Q: What does DFT (r2SCAN) give for TaTi<sub>3</sub>C<sub>2</sub>N<sub>2</sub> [R-3m, #166]?
A: The average volume per atom is 10.1 Å³/atom.

Task: estimate the DFT (r2SCAN) result for Sr<sub>2</sub>VO<sub>9</sub>P<sub>2</sub> [Cc, #9].
Answer: average volume per atom 12.0 Å³/atom

Q: What does DFT (r2SCAN) give for SrTa4O11 [P6322]?
A: The average volume per atom is 13.1 Å³/atom.
Measurements on SrTa4O11 (P6322) find a volume of 13.05 Å³/atom (295 K, diffraction).

Task: estimate the DFT (r2SCAN) result for PrNi5 [P6/mmm].
Answer: average volume per atom 13.9 Å³/atom
In experiments on it, the volume is 14.12 Å³/atom (diffraction).

Q: What does hybrid DFT (HSE06) give for Zr2ON2 [C2/m]?
A: The average volume per atom is 12.0 Å³/atom.

Task: estimate the r²SCAN+rVV10 result for Sn<sub>16</sub>Zn<sub>15</sub>PtSb<sub>16</sub>P<sub>16</sub> [P1, #1].
Answer: average volume per atom 26.3 Å³/atom

Task: estimate the DFT (PBEsol) result for Ti<sub>2</sub>Te [Pnma, #62].
Answer: average volume per atom 18.4 Å³/atom

Q: What does DFT (r2SCAN) give for NbGeSb [P4/nmm]?
A: The average volume per atom is 19.1 Å³/atom.